Simulation summary

We ran HSE06 on an ultrathin sheet of ordered TiNCl0.5Br0.5 (on the lattice of Zr2N2ClBr) and found that its computed minimum direct energy gap is 2.295 eV.
When SnSi2Ge3 (I-4m2) is calculated with GW (G0W0@PBEsol), the computed minimum direct energy gap is 0.635 eV.
When Ba3MgNb2O9 (P-3m1) is calculated with PBE0@PBE, the computed minimum direct energy gap is 5.599 eV.
When ordered Ge0.875Si0.125 (P3m1) (-2.25% uniaxial strain along [11-20], other dimensions held) is calculated with r2SCAN0, the computed minimum direct energy gap is 1.645 eV.
We ran GW (G0W0@PBE) on ScBN2 (P3m1) (at 4 GPa) and found that its computed minimum direct energy gap is 2.868 eV.
Experimentally, Ga1.5Al0.5O3 (alloy, monoclinic beta, C2/m) has a band gap of 5.15 eV (film, XPS energy loss onset). When ordered Ga1.5Al0.5O3 (R3) (-1% biaxial strain in the (0001) plane) is calculated with PBE0@PBE, the computed minimum direct energy gap is 5.686 eV.
When CdZnS2 (P3m1) (+1% biaxial strain in the (0001) plane) is calculated with HSE06@PBE, the computed minimum direct energy gap is 2.435 eV.
Measurements on unstrained SiO2 (P42/mnm) find an optical gap of 8.75 eV (single crystal, 290 K, optical absorption threshold). When α-cristobalite SiO2 (P41212) (+0.75% shear strain between [110] and [001]) is calculated with r2SCANh, the computed minimum direct energy gap is 7.147 eV.
We ran PBEsol on Hf2N2S (P63/mmc) (-4.5% biaxial strain in the (0001) plane) and found that its computed minimum direct energy gap is 2.334 eV.
Experiment gives InGaO3 (β-Ga2O3 type, C2/m) a band gap of 3.3 eV (approximate). We ran HSEsol on hexagonal InGaO3 (P63/mmc) and found that its computed minimum direct energy gap is 3.386 eV.
We ran HSE06@PBE on ordered In0.75Ga0.25Se0.625S0.375 (P3m1) (+3% uniaxial strain along [1-100], other dimensions held) and found that its computed minimum direct energy gap is 0.846 eV.
We ran HSE06@PBE on magnesium selenate (Cmcm) (+1.5% biaxial strain in the (001) plane) and found that its computed minimum direct energy gap is 4.920 eV.
As measured, Zr0.5Ti0.5O2 (alloy, Pbcn) has a band gap of 3.65 eV (diffuse reflectance at room temperature). We ran GW (G0W0@PBE) on ordered Zr0.5Ti0.5O2 (I-4m2) and found that its computed minimum direct energy gap is 4.193 eV.
We ran HSE06 on titanium orthosilicate (P-3m1) (on the lattice of HfSiO4) and found that its computed minimum direct energy gap is 4.118 eV.
When Ba2ZnAs2 (Ibam) is calculated with HSE06@PBE, the computed minimum direct energy gap is 1.317 eV.
When zirconium silicate (F-43m) is calculated with PBE0@PBE, the computed minimum direct energy gap is 7.250 eV.
We ran HSE06@PBE on In3GaAl2N6 (P3m1) and found that its computed minimum direct energy gap is 1.226 eV.
In the lab, SrHfO3 (Pnma) shows a band gap of 6.1 eV (film, spectroscopic ellipsometry). We ran PBEsol on cubic strontium hafnate and found that its computed minimum direct energy gap is 3.939 eV.
We ran r²SCAN on zirconium germanate (P-4m2) (on the lattice of ZrTiO4) and found that its computed minimum direct energy gap is 1.229 eV.
When HfSiC2 (P63mc) (-1.5% uniaxial strain along [11-20]) is calculated with HSE06@PBE, the computed minimum direct energy gap is 1.721 eV.
When Ruddlesden-Popper strontium orthotitanate (I4/mmm) is calculated with vdW-DF-cx, the computed minimum direct energy gap is 2.163 eV.
We ran GW (G0W0@PBE) on aluminum thiophosphate (P-42c) (+3% biaxial strain in the (001) plane) and found that its computed minimum direct energy gap is 4.287 eV.
We ran HSEsol on ZnSc2S2Se2 (Cmm2) and found that its computed minimum direct energy gap is 3.070 eV.
We ran HSE06 on Cs2SnBr4Cl2 (I4/mmm) and found that its computed minimum direct energy gap is 2.575 eV.